DFT results

[PET-OMAD-S (machine-learned potential)] HfTiN₂ (Pmmn): volume = 10.4 Å³ per atom
[PBE] ZnGeO₃ ilmenite: volume = 10.3 Å³ per atom
[LDA] trigonal Te (P3₁21): volume = 30.9 Å³ per atom [measured: volume 33.94 Å³/atom (diffraction)]
[PBE] rock-salt NiO (remark: not the ground state): volume = 9.3 Å³ per atom [measured: volume 9.11 Å³/atom (diffraction)]
[MACE-MPA-0 (machine-learned potential)] KZnBi (P4/nmm): volume = 32.1 Å³ per atom
[PBEsol] β-LiPb (Pm-3m): volume = 21.5 Å³ per atom [measured: volume 21.84 Å³/atom (diffraction)]
[PBEsol] AlVC₂ (P6₃mc): volume = 11.5 Å³ per atom
[PBEsol] HfZr₂CN₂ (Imm2): volume = 12.0 Å³ per atom
[PBEsol] wurtzite CdS (P6₃mc): volume = 24.8 Å³ per atom [measured: volume 25.12 Å³/atom (diffraction)]
[r2SCAN] Zr₂SiGeO₈ (Pmmm): volume = 10.9 Å³ per atom
[PET-OMat-S (machine-learned potential)] WMo (Ama2): volume = 16.2 Å³ per atom
[PET-OMAD-S (machine-learned potential)] TiWSi4 (F222): volume = 13.5 Å³ per atom